DFT results

Within PBEsol, Heusler YPd2Sn is found to have a volume per atom of 19 Å3/atom. When it is measured, the volume is 18.96 Å³/atom (diffraction).
Within LDA, Mo is found to have a calculated density of 10.58 g/cc, an energy relative to the most stable decomposition products of 0 meV per atom and a D(EF) of 0.60 per eV per atom. When it is measured, the density is 10.2 g/cm³ (bc cubic, 293 K).
Within r2SCAN, ScZr11 (space group P6/mmm, No. 191) is found to have a ΔEf of 0.0 eV atom⁻¹.
Zn4Se3S (space group I-42m) was studied in r²SCAN+rVV10, where its calculated density equals 5.09 g/cc, its energy relative to the most stable decomposition products equals 5 meV per atom and its cohesive energy (E_coh) equals 3.10 eV atom⁻¹.
Within r²SCAN+rVV10, NaPrF4 (space group P1) is found to have a shear modulus of 39 GPa and an elastic modulus of 99 GPa.
Within r²SCAN, against HSE06's band edges, Ru on Si's site in SiB3 (space group Imma) is found to have a donor ionization energy ΔED from the conduction band edge of 1.76 eV, an acceptor transition level relative to the valence band maximum of 2.14 eV and an energy separation between the deepest defect level and the nearest band edge of 0.42 eV.
parkerite-type Ni3Bi2S2 was studied in r²SCAN+rVV10, where its volume per atom equals 18 Å3/atom. Experiment gives it a volume of 18.28 Å³/atom (diffraction).
Within r2SCAN, Ba4GaO (space group P21/m, No. 11) is found to have a ΔEf of -1.1 eV atom⁻¹.
La2Pd4Al3 (space group Cmce, No. 64) was studied in r²SCAN+rVV10, where its calculated energy gap equals 0.0 eV.
fingerite (Cu11V6O26) was studied in r²SCAN+U, where its calculated density equals 4.78 g/cc and its energy relative to the most stable decomposition products equals 6 meV per atom. Measurements on it find a density of 4.776 g/cm³ (fingerite, from X-ray cell).
orthorhombic Pt3Si (110) was studied in r2SCAN, where its work function φ equals 5.4 eV.
Within r2SCAN, LuBiO2 (0001) (space group R-3m, No. 166) is found to have a specific surface energy of 0.7 J/m².